Simulation summary

1. orthorhombic Ru₂CuNi in Pmm2: GGA-PBEsol cell volume per atom 12.2 Å^3/atom
2. Ta2MoN3 in R32: r²SCAN+SOC cell volume per atom 10.5 Å^3/atom
3. triclinic ordered HgI₂Br₀.₅Cl₀.₅ in P1: LDA cell volume per atom 34.7 Å^3/atom
4. cubic Ti₃Si in Pm3̄m: r²SCAN cell volume per atom 15.5 Å^3/atom
5. hexagonal W₂N (ditungsten nitride) in P6₃/mmc, +1.6% biaxial strain parallel to (0001): OFR2 cell volume per atom 12.3 Å^3/atom
6. tetragonal MgCuGa in I4mm: GGA-PBEsol cell volume per atom 15.5 Å^3/atom
7. hexagonal ZrNbMoN₃ in P6₃22: r²SCAN cell volume per atom 11.0 Å^3/atom
8. Na2FeO2 in P-3m1: r²SCAN (remark: not the ground state) cell volume per atom 14.2 Å^3/atom
9. tetragonal ordered Ba₀.₅Sr₀.₅WO₄ in I4̄: CHGNet 0.3.0 (machine-learned potential) cell volume per atom 16.4 Å^3/atom
10. α-tin monosulfide in Pnma, at p = 4.5 GPa: r²SCAN-L cell volume per atom 22.7 Å^3/atom; vs expt.: SnS (Pnma) at ambient pressure: volume = 24.19 Å³/atom (diffraction)
11. rhombohedral Sn₃Ge₂CPb₂ in R3m: r²SCAN cell volume per atom 29.0 Å^3/atom
12. trigonal TaNb₂V₂N₅ in P3m1: SevenNet-l3i5 (machine-learned potential) cell volume per atom 10.5 Å^3/atom